DFT results

Crystal & Symmetry & System & Method & Result & observed \\
\hline
trigonal TiSiC$_{2}$ & P3m1 & P3m1 order with 12% unlike pairs & GGA-PBE & E$_{rel}$ (reference: P3m1 ordering, 25% unlike pairs) -27.86 meV per atom & - \\
fluorite-type CoSi2 & Fm-3m & +3% shear strain between [001] and [110] & PET-MAD-S 1.6 (machine-learned potential) & strain energy per atom 3.009 meV per atom; shear stress τ 2.597 GPa & - \\
tetragonal InGa$_{2}$C$_{2}$ & I4/mmm & - & MACE-MPA-0 (machine-learned potential) & G$_{VRH}$ 38.08 GPa; Hill Young's modulus E$_{H}$ 102.9 GPa; elastic stiffness constant C$_{11}$ 220.4 GPa; elastic stiffness constant C$_{12}$ 83.20 GPa; elastic stiffness constant C$_{13}$ 75.96 GPa; elastic stiffness constant C$_{33}$ 148.0 GPa & - \\
monoclinic SnAl$_{4}$O$_{8}$ & C2/m & - & GGA-PBEsol & lattice parameter along the a axis 11.67 Å; b lattice parameter 3.008 Å; lattice constant c 9.379 Å; mass density 4.264 g/cm^3; average nearest-neighbor distance ⟨d$_{NN}$⟩ 1.827 Å; angle between the a and c axes of the conventional cell 123.0 ° & - \\
rhombohedral PdCo & R$\bar{3}$m & - & LAK & DOS near E$_{F}$ (about ±0.2 eV) 0.962 states/eV per atom; average Fermi velocity 3.977 10⁵ m/s; spin polarisation near the Fermi level -76.17 %; maximum atom-resolved spin moment 2.133 μ_B & PdCo (phase not stated): ordered moment = 2 μB (for Co, neutron diffraction) \\
matlockite-type YOCl & - & - & vdW-DF-cx & mean atomic volume 17 Å3/atom & volume = 16.75 Å³/atom (diffraction) \\
orthorhombic ordered Sn$_{0.75}$Si$_{0.25}$O$_{2}$ & Cmmm & at 10 GPa & GGA-PBE & lattice parameter along the a axis 6.476 Å; b lattice parameter 6.487 Å; lattice constant c 6.160 Å; mass density 6.574 g/cm^3; average nearest-neighbor distance ⟨d$_{NN}$⟩ 1.900 Å; shortest Sn nearest-neighbour distance 1.993 Å & - \\
tetragonal BaTiO3 & P4mm & - & GW (G0W0 from PBE) & calculated smallest valence-to-conduction band gap at the same k-point 3.737 eV & smallest direct gap = 3.05 eV (298 K, optical absorption) \\
trigonal CuGeSb$_{2}$S$_{5}$ & P3m1 & +0.5% biaxial strain in the (0001) plane & DFT-LDA & DOS near E$_{F}$ (about ±0.2 eV) 0.446 states/eV per atom; strain energy per atom 0.378 meV per atom; mean biaxial stress (tension positive) 0.590 GPa & - \\
ZrWO5 & Pmm2 & at 20 GPa & HSE06@PBE & calculated smallest valence-to-conduction band gap at the same k-point 2.347 eV & - \\
cubic AlMn$_{3}$C & Pm$\bar{3}$m & - & r2SCAN meta-GGA & mass density 5.458 g/cm^3; average nearest-neighbor distance ⟨d$_{NN}$⟩ 2.143 Å; lattice parameter along the a axis 3.958 Å; average nearest-neighbor distance at the 2-coordinate Mn site 1.979 Å & a = 3.869 Å (powder, X-ray diffraction) \\
orthorhombic TaCr$_{3}$KO$_{9}$ & Pmn2$_{1}$ & - & PBE+U & E$_{f}$ -2.4 eV per atom & - \\